DFT results

Formula  Symmetry  Case  measured  Theory  Result
Ir2InB  Cmcm  +1% uniaxial strain along [010]  -  PET-OMat-S (machine-learned potential)  E_strained − E_unstrained 1.027 meV atom⁻¹; σ (uniaxial, tension positive) 2.375 GPa
VCr2CdO6  R3  -  -  PBEsol+DMFT  maximum long-time d-shell magnetic moment in the paramagnetic phase 2.901 Bohr magnetons; max. d-shell μ_inst 3.050 Bohr magnetons
ScGeBiTe4  -  nanosheet, in-plane strain: +0.5%, biaxial  -  GGA-PBEsol  orientationally averaged effective hole mass (harmonic average) 0.415 m₀; E_strained − E_unstrained 0.307 meV atom⁻¹; average in-plane stress (tensile positive) 0.535 N/m
Sn3NiCr2  Cmmm  -  -  PBEsol+DMFT  maximum long-time d-shell magnetic moment in the paramagnetic phase 3.160 Bohr magnetons; max. d-shell μ_inst 3.491 Bohr magnetons
Sn7Gd3  Cmmm  -  -  r²SCAN  D(E) averaged from about 0.2 eV below to about 0.2 eV above E_F 0.386 states/eV per atom; spin polarisation near the Fermi level -8.58 %; maximum local spin moment 7.155 Bohr magnetons
Y2C3  I-43d  -  band gap 0 eV (a metal, no gap)  mBEEF  calculated bandgap energy 0.00 eV
SnSc4C2Se  P-6m2  -  -  LDA  D(E) averaged from about 0.2 eV below to about 0.2 eV above E_F 0.264 states/eV per atom
PbSnPd6Mg4  C2/m  -  -  rev-vdW-DF2  D(E) averaged from about 0.4 eV below to about 0.4 eV above E_F 0.366 states/eV per atom